Computed values

Within MACE-MPA-0 (machine-learned potential), Si2Ge in P63/mmc is found to have a formation energy of 0.52 eV per atom.

Within LDA, Co3Pd in Imm2 (-3% uniaxial strain along [100]) is found to have a theoretical band gap of 0.00 eV.

CoNiPI in No. 156 was studied in revPBE (remark: doubtful: it relaxed to a cell whose proportions differ from the given one's by over 8%), where its volume equals 24.4 Å³ per atom.

Within GGA-PBEsol, Ca2SSe in No. 187 (remark: without LO-TO splitting) is found to have a highest zone-center phonon frequency of 233 cm⁻¹.

ZrWN2 in No. 166 was studied in PET-OMAD-S (machine-learned potential), where its volume equals 10.7 Å³ per atom.

Within GGA-PBE, Pd4GeSi3 in Pm is found to have a volume of 15.4 Å³ per atom.

Within GGA-PBE, Sr2SnZrO6 in No. 123 is found to have a lattice constant a of 4.152 Å, a lattice constant c of 8.235 Å, a density of 5.629 g/cm³ and a mean distance to the nearest neighbour of 2.229 Å.

Within PBE+D3(BJ), AlVO2Se2 in No. 187 (pressurized to 6 GPa) is found to have a density of states within about 0.2 eV of the Fermi level of 0.566 states/eV per atom and a largest spin moment on one atom of 0.322 μB.

GaAlN2 in P3m1 was studied in r²SCAN, where its hole mass (harmonic mean over directions) equals 0.689 m_e.

scheelite hafnium germanate (+2.25% [100]/[001] shear strain) was studied in optB88-vdW (remark: doubtful), where its mean electron effective mass equals 0.75 electron masses.

Within MACE-MPA-0 (machine-learned potential), Ta2VN3 in No. 174 (remark: without LO-TO splitting) is found to have a highest zone-center phonon frequency of 479 cm⁻¹.

Within LDA, CuAu-ordered InGaSb2 in No. 115 is found to have a volume of 30.7 Å³ per atom.

PtTe2 in P-3m1 (-1% biaxial strain in the (10-10) plane) was studied in MACE-MPA-0 (machine-learned potential), where its volume equals 25.8 Å³ per atom. As measured, unstrained PtTe2 (P-3m1) has a volume of 24.43 Å³/atom (diffraction).

B2 cobalt monosilicide was studied in revPBE, where its formation energy equals -0.33 eV per atom. Experiment gives CoSi (FeSi type, P213) a formation enthalpy of -24 kcal/mol.

Within r²SCAN, A15 Cr3Ge ((001) biaxial strain, ε∥ = +2%, ε⊥ = 0) is found to have a density of states within about 0.2 eV of the Fermi level of 0.792 states/eV per atom.

Within GGA-PBEsol, TiWMo2Si8 in No. 119 (remark: doubtful: the average over energy may be far from the value at the Fermi level itself, and can even change the other way) is found to have a density of states within about 0.4 eV of the Fermi level of 0.314 states/eV per atom.

Sc2GaBiO6 in No. 8 was studied in GGA-PBEsol, where its mean distance from the Bi site to its 4 nearest neighbours equals 2.287 Å.

Au2GeS3 in No. 9 was studied in GGA-PBEsol (remark: doubtful), where its mean distance to the nearest neighbour equals 2.281 Å and its mean distance from the Au site to its 4 nearest neighbours equals 2.549 Å.

Within PET-OMAD-S (machine-learned potential), HfTi3Si3Ge in No. 6 (under biaxial strain of +3.6% in the (010) plane) is found to have a volume of 16.0 Å³ per atom.

Ir3NiSi4 in R3 (on the lattice of Co3NiSi4) was studied in GGA-PBEsol, where its density of states within about 0.2 eV of the Fermi level equals 0.242 states/eV per atom.

CsPbBr3 in I4/mcm was studied in PET-OMAD-S (machine-learned potential), where its volume equals 39.1 Å³ per atom. As measured, CsPbBr3 (Pnma) has a volume of 39.66 Å³/atom (293 K, diffraction).

RuZrTiN3 in No. 156 was studied in PET-OMat-S (machine-learned potential) (remark: without LO-TO splitting), where its highest zone-center phonon frequency equals 596 cm⁻¹.

Within GGA-PBEsol, Ba2Fe2OS2F2 in No. 139 (-3.6% axial strain in the [001] direction) is found to have a mean transverse strain of 0.881 %.

wurtzite magnesium monoxide was studied in mBJ, where its theoretical smallest direct gap equals 5.595 eV. When MgO (rock salt, Fm-3m) is measured, the band gap is 7.7 eV.